Simulation summary

compound; space group; case; theory; result; lab value
AlGaLa₂O₆; P4/mmm; -; MACE-MPA-0 (machine-learned potential); "Hill-averaged shear modulus GH 108.5 GPa; VRH Young's modulus 274.8 GPa; C11 323.1 GPa; C12 132.7 GPa; C13 133.2 GPa; C33 321.1 GPa"; -
Ni₅CoFeMn; Pmm2; -; PET-OMat-S (machine-learned potential); "Hill-averaged shear modulus GH 89.73 GPa; VRH Young's modulus 229.7 GPa; Poisson's ratio (Hill) 0.280; isotropic aggregate VP 5.830 km/s; S-wave velocity of the polycrystalline material 3.224 km/s; θD from elastic constants 478.9 K"; -
Al₂GaInSb₄; R3m; -; SevenNet-l3i5 (machine-learned potential); "Hill-averaged shear modulus GH 15.85 GPa; VRH Young's modulus 41.69 GPa; C11 62.26 GPa; C12 27.77 GPa; C13 23.87 GPa; C33 63.23 GPa"; -
VTaN₂; P6̄; -; PET-OMat-S (machine-learned potential); "Hill-averaged shear modulus GH 151.1 GPa; VRH Young's modulus 386.1 GPa; C11 471.2 GPa; C12 223.2 GPa; C13 153.2 GPa; C33 601.9 GPa"; -
CdZn4S5; I-4m2; -; Stillinger-Weber (force field); "Hill-averaged shear modulus GH 26.15 GPa; VRH Young's modulus 70.30 GPa; C11 120.8 GPa; C12 49.03 GPa; C13 58.07 GPa; C33 104.1 GPa"; -
tetragonal TiSrO₃; I4/mcm; -; GGA-PBE; "Hill-averaged shear modulus GH 89.92 GPa; VRH Young's modulus 228.8 GPa"; "TiSrO3 (Pm-3m): Young's modulus = 285 GPa; TiSrO3 (perovskite, Pm-3m): shear modulus = 117 GPa (isotropic aggregate)"
Li3Cu; Pm-3m; -; SevenNet-0 (machine-learned potential); "Hill-averaged shear modulus GH 7.29 GPa; VRH Young's modulus 20.21 GPa; C11 35.94 GPa; C12 26.62 GPa; C44 9.83 GPa; Poisson's ratio (Hill) 0.387"; -
CdSiN₂; P3m1; with the lattice vectors of ZnSiN₂; PET-OMAD-S (machine-learned potential); "Hill-averaged shear modulus GH 53.42 GPa; VRH Young's modulus 150.7 GPa; C11 306.1 GPa; C12 235.1 GPa; C13 224.5 GPa; C33 664.9 GPa"; -
YLaTe₃; P3m1; -; MACE-MPA-0 (machine-learned potential); "Hill-averaged shear modulus GH 10.19 GPa; VRH Young's modulus 28.16 GPa; C11 55.02 GPa; C12 37.18 GPa; C13 32.95 GPa; C33 45.50 GPa"; -
ScInO₃; R3̄c; -; MACE-MPA-0 (machine-learned potential); "Hill-averaged shear modulus GH 47.65 GPa; VRH Young's modulus 128.1 GPa; C11 242.0 GPa; C12 178.3 GPa; C13 78.08 GPa; C33 158.3 GPa"; -
InN; -; -; PET-OMAD-S+D3(BJ) (machine-learned potential); "Hill-averaged shear modulus GH 49.68 GPa; VRH Young's modulus 133.1 GPa; C11 209.8 GPa; C12 112.0 GPa; C13 94.81 GPa; C33 221.3 GPa"; "C12 = 104 GPa (wurtzite, 300 K); InN (P63mc): C11 = 225 GPa (film, grazing-incidence inelastic x-ray scattering), C13 = 108 GPa (film, grazing-incidence inelastic x-ray scattering), C33 = 265 GPa (film, grazing-incidence inelastic x-ray scattering)"
GaAlSb2; C2/m; -; PET-OMAD-S (machine-learned potential); "Hill-averaged shear modulus GH 24.24 GPa; VRH Young's modulus 63.72 GPa; Poisson's ratio (Hill) 0.314; isotropic aggregate VP 3.789 km/s; S-wave velocity of the polycrystalline material 1.973 km/s; θD from elastic constants 232.2 K"; -